{"formula": "FeSi", "sg": "Pm-3m", "xc": "HISS", "remark": "without LO-TO splitting", "highest zone-center phonon [cm⁻¹]": 341, "measured": "FeSi (cubic B20, P213): highest zone-centre phonon 436 cm⁻¹ (Raman scattering)"}
{"formula": "MgB₂Se₃S", "sg": "Cm", "xc": "DFT (PBEsol)", "formation energy [eV per atom]": -0.4}
{"formula": "Sr₄Te₃", "sg": "R3̄m", "case": "-2% strain applied along the [112̄0] axis", "xc": "DFT (PBEsol)", "volume [Å³ per atom]": 39}
{"formula": "VTaCN", "sg": "P31m", "xc": "HSE06 hybrid DFT", "calculated band gap [eV]": 0.0}
{"formula": "Zn₇S₂Se₂Te₃", "sg": "R3m", "xc": "DFT (PBEsol)", "remark": "without LO-TO splitting", "highest zone-center phonon [cm⁻¹]": 317}
{"formula": "BaMg₂Au₂", "sg": "I4/mmm", "xc": "HSE06 hybrid DFT", "density of states within about 0.2 eV of the Fermi level [states/eV per atom]": 0.409, "shear modulus (Hill average) [GPa]": 19.15, "Young's modulus (Hill average) [GPa]": 50.32, "elastic constant C11 [GPa]": 66.44, "elastic constant C12 [GPa]": 34.75, "elastic constant C13 [GPa]": 34.08}
{"formula": "LiZrIrSn", "sg": "F-43m", "xc": "DFT (PBEsol)", "lowest optical phonon at the zone centre (negative if imaginary) [cm⁻¹]": 155.1, "mean electronic relative permittivity": 16.96, "long-wavelength refractive index (mean over directions)": 4.118, "birefringence (extraordinary less ordinary index)": 0.000}
{"formula": "strontium hexafluorosilicate", "sg": "Fm3̄m", "xc": "DFT (PBEsol)", "static dielectric constant": 4}
{"formula": "KCdSbBr5Cl", "sg": "P1", "xc": "RS-DDH", "calculated band gap [eV]": 4.7}
{"formula": "Ca₂Al₂Se₅", "sg": "Ima2", "xc": "r2SCAN+D4", "calculated band gap [eV]": 1.2}
{"formula": "AlBN2", "sg": "Pm", "case": "at 10 GPa", "xc": "rev-vdW-DF2", "calculated band gap [eV]": 3.1}
{"formula": "SrMg2As2O8", "sg": "R-3", "xc": "DFT (PBEsol)", "elastic Debye temperature [K]": 455.4}
{"formula": "SrY2Ag2Au", "sg": "I4mm", "xc": "MACE-MPA-0 (machine-learned potential)", "shear modulus (Hill average) [GPa]": 24.47, "Young's modulus (Hill average) [GPa]": 62.89, "elastic constant C11 [GPa]": 84.04, "elastic constant C12 [GPa]": 28.52, "elastic constant C13 [GPa]": 32.05, "elastic constant C33 [GPa]": 85.86}
{"formula": "CsBaN3O6", "sg": "R3", "xc": "DFT (PBEsol)", "remark": "doubtful", "electron effective mass [electron masses]": 6.71}
{"formula": "AgHg2GaS4", "sg": "I-42m", "xc": "r2SCAN+D3(BJ)", "hole mass (harmonic mean over directions) [m_e]": 0.303, "highest zone-centre vibration of the computed cell [cm⁻¹]": 340.4}
{"formula": "AgCdGaSe₃", "sg": "Cm", "case": "same cell size and shape as AgCdInSe₃", "xc": "r2SCAN meta-GGA", "lowest optical phonon at the zone centre (negative if imaginary) [cm⁻¹]": 36.25}
{"formula": "silver thiophosphate", "sg": "Pmn2₁", "case": "+1.5% isotropic strain within the (001) plane", "xc": "DFT-LDA", "energy relative to the unstrained cell [meV/atom]": 3.151, "mean in-plane stress, positive in tension [GPa]": 1.672}
{"formula": "ordered Sr₀.₇₅Ba₀.₂₅O", "sg": "Pm3̄m", "xc": "TASK", "calculated band gap [eV]": 4.0}
{"formula": "SnGe₂", "sg": "Pnnm", "xc": "GAM", "density of states within about 0.2 eV of the Fermi level [states/eV per atom]": 0.542}
{"formula": "MnSiO3", "sg": "R-3", "case": "+1.6% biaxial strain in the (0001) plane, other dimensions held", "xc": "MACE-MPA-0 (machine-learned potential)", "energy relative to the unstrained cell [meV/atom]": 7.946, "mean in-plane stress, positive in tension [GPa]": 7.790}
{"formula": "ordered Mg₀.₅Zn₀.₅La", "sg": "P4/mmm", "xc": "DFT (PBEsol)", "bulk modulus [GPa]": 43}
{"formula": "W₂NbRu₂Cu", "sg": "P4mm", "xc": "r2SCAN meta-GGA", "formation energy [eV per atom]": 0.1}
{"formula": "Y₂Sc", "sg": "Cmcm", "xc": "DFT-LDA", "density of states within about 0.4 eV of the Fermi level [states/eV per atom]": 1.649}
{"formula": "ordered Mn₂FeGe₀.₅Si₀.₅", "sg": "P4̄m2", "case": "under an applied pressure of 16 GPa", "xc": "r2SCAN meta-GGA", "remark": "doubtful", "change in volume [%]": -9.618}